{"formula": "WVS3Se", "sg": "P3m1", "xc": "PBE+D3(BJ)", "cell volume per atom [A^3/atom]": 17.5}
{"formula": "antiperovskite Ca3PbO", "measured": "volume 22.77 Å³/atom (diffraction)", "xc": "WC", "cell volume per atom [A^3/atom]": 22.2}
{"formula": "Ba2NaRuO6", "sg": "Fm-3m", "xc": "r2SCAN", "cell volume per atom [A^3/atom]": 14.0}
{"formula": "Zn2SSe", "sg": "P-4m2", "xc": "PBEsol", "cell volume per atom [A^3/atom]": 20.7}
{"formula": "LiCaZn2", "sg": "F-43m", "xc": "MACE-MPA-0 (machine-learned potential)", "cell volume per atom [A^3/atom]": 18.9}
{"formula": "CdZnO2", "sg": "P4/mmm", "xc": "rev-vdW-DF2", "cell volume per atom [A^3/atom]": 12.3}
{"formula": "L12 TiCo3", "sg": "Pm-3m", "measured": "volume 11.38 Å³/atom (diffraction)", "xc": "PBEsol", "cell volume per atom [A^3/atom]": 11.1}
{"formula": "Cs3Mn2ZnF9", "sg": "P63/mmc", "xc": "PBE+U", "cell volume per atom [A^3/atom]": 17.3}
{"formula": "ZnCd3Se2Te2", "sg": "P3m1", "xc": "AM05", "cell volume per atom [A^3/atom]": 30.3}
{"formula": "MnFe3", "sg": "C2/m", "case": "at p = 2 GPa", "xc": "PET-OMat-S (machine-learned potential)", "cell volume per atom [A^3/atom]": 10.3}
{"formula": "PdH", "sg": "Fm-3m", "measured": "volume 8.12 Å³/atom (diffraction)", "xc": "r2SCAN", "cell volume per atom [A^3/atom]": 8.7}
{"formula": "ferroelectric LiNbO3", "case": "-2% axial strain in the [1-100] direction", "measured": "unstrained LiNbO3 (R3c): volume 10.62 Å³/atom (diffraction)", "xc": "MACE-MPA-0+D3(BJ) (machine-learned potential)", "cell volume per atom [A^3/atom]": 10.7}
{"formula": "cubic perovskite LaFeO3", "measured": "LaFeO3 (Pnma): volume 12.10 Å³/atom (50 K, diffraction)", "xc": "PBE", "cell volume per atom [A^3/atom]": 11.6}
{"formula": "GaAlNP", "sg": "R3m", "case": "at p = 6 GPa", "xc": "PET-MAD-S 1.6 (machine-learned potential)", "cell volume per atom [A^3/atom]": 14.7}
{"formula": "WHfS2Se2", "sg": "P-6m2", "xc": "LDA", "cell volume per atom [A^3/atom]": 20.0}
{"formula": "InGaTe3", "sg": "R32", "xc": "PET-MAD-S 1.6 (machine-learned potential)", "cell volume per atom [A^3/atom]": 30.3}